First-principles data

crystal  symmetry  system  method  remark  V/N [Å3/atom]  expt.
cubic Mn  Fm$\bar{3}$m, #225  -  LDA  doubtful  10.1  Mn (I-43m): volume = 12.20 Å³/atom (diffraction)
trigonal Cd1 Mg1 S1 Se1  P3m1, #156  -  PBE  -  26.2  -
monoclinic In1 Se4 V1  P2$_{1}$/c, #14  +0.5% strain applied along the [010] axis  MACE-MPA-0 (machine-learned potential)  -  22.5  -
Ba3SnTi2O9  P4/mmm  +0.5% biaxial strain in the (100) plane  CHGNet 0.3.0 (machine-learned potential)  -  13.8  -
monoclinic Co3 Fe2 Ni6 Pt1  Pm, #6  ε$_{biax}$ = +1% in the (010) plane  SevenNet-0 (machine-learned potential)  -  11.4  -
monoclinic Cu2 In1 O4 Sc1  C2/m, #12  ε$_{biax}$ = +2% in the (010) plane  MACE-MPA-0 (machine-learned potential)  -  14.1  -
CdZnO2  Pmc21  +2% uniaxial strain along [001]  PBE  -  14.5  -
rhombohedral Al1 Ga3 P3 Sb1  R3m, #160  -  r2SCAN  -  22.5  -
Y4BiAsO4  C2/m  -1.5% uniaxial strain along [010]  MACE-MPA-0 (machine-learned potential)  -  19.5  -
orthorhombic Al2 Ga2 In1 Sb5  Imm2, #44  pressurized to 4 GPa  PBE+D3(BJ)  -  28.3  -
Zr2Rh4AlAs  R-3m  -  r2SCAN  -  15.8  -
SiGe  I-4m2  -  PBEsol  -  16.7  -